| crystal | symmetry | case | theory | result | expt. |
|---|---|---|---|---|---|
| NaAg4I5 | I4/mmm | - | r²SCAN | electron effective mass 0.47 m_0 | - |
| Ru2IrAg | Pmmm | - | HSE | electronic density of states near the Fermi level (within about 0.2 eV) 0.773 states/eV per atom; average Fermi velocity 5.161 10⁵ m/s | - |
| SrAuSn | P4/nmm | - | r2SCAN+SOC | ΔE_f -0.67 eV/atom | - |
| BiSb3S4Se2 | Cm | - | PET-OMat-S+D3(BJ) (machine-learned potential) | G_VRH 18.06 GPa; Young's modulus (Voigt–Reuss–Hill average) 46.03 GPa; maximum zone-centre phonon frequency ω_max of the modelled cell 264.8 cm⁻¹; Poisson's ratio (Voigt–Reuss–Hill average) 0.275 | - |
| NbTiSi4 | Amm2 | - | PET-OMat-S (machine-learned potential) | average volume per atom 14.7 Å³ per atom | - |
| HfZrNbTe6 | P3m1 | biaxial ε_∥ = +1.6%, (0001) plane | r2SCAN+rVV10 | electronic density of states near the Fermi level (within about 0.2 eV) 0.431 states/eV per atom; strain energy per atom 4.769 meV/atom; mean in-plane stress σ_∥ (positive = tensile) 1.532 GPa | - |
| full-Heusler Co2FeAl | - | - | GGA-PBEsol | electronic density of states near the Fermi level (within about 0.2 eV) 0.280 states/eV per atom; average Fermi velocity 6.003 10⁵ m/s; spin polarization ratio near the Fermi energy 54.75 %; maximum atom-resolved spin moment 2.729 Bohr magnetons | CoFe0.5Al0.5 (Pm-3m): ordered moment = 2.68 μB (film, 10 nm, for Fe, 300 K, XMCD sum rules) |
| TaAgCu4 | F-43m | - | GGA-PBEsol | ΔE_f 0.08 eV/atom | - |
| SrAg2Se2 | P-3m1 | - | vdW-DF3-opt1 | calculated band gap 0.50 eV | - |
| FrKI2 | R-3m | -3% biaxial strain in the (0001) plane | BEEF-vdW | average volume per atom 54.4 Å³ per atom | - |
| BiSb3O8 | C2 | biaxial ε_∥ = +2%, (001) plane | DFT-LDA | calculated E_g^dir 2.242 eV | - |
| Sc4C2SbTe | P-6m2 | - | GGA-PBEsol | average volume per atom 17.5 Å³ per atom | - |
| ZrW2S5Se | Cm | biaxial ε_∥ = +2.25%, (001) plane | r2SCAN+rVV10 | lattice parameter along the a axis 13.82 angstrom; lattice constant b 3.413 angstrom; c-axis lattice parameter 8.543 angstrom; volumetric mass density 6.149 g cm⁻³; mean NN distance 2.462 angstrom; shortest W–neighbor distance in the first coordination shell 2.380 angstrom | - |
| Ta7Pt | I4/mmm | -1.5% uniaxial strain along [100], other dimensions held | OFR2 | electronic density of states near the Fermi level (within about 0.2 eV) 0.691 states/eV per atom | - |
| Be3HgS4 | Cmmm | - | GGA-PBEsol | lowest zone-center optical phonon frequency (negative if imaginary) -306.3 cm⁻¹ | - |
| cubic zinc peroxide | - | +3% (001) biaxial strain, out-of-plane dimension fixed | HSE | calculated E_g^dir 4.320 eV; strain energy per atom 17.42 meV/atom; mean in-plane stress σ_∥ (positive = tensile) 8.739 GPa | - |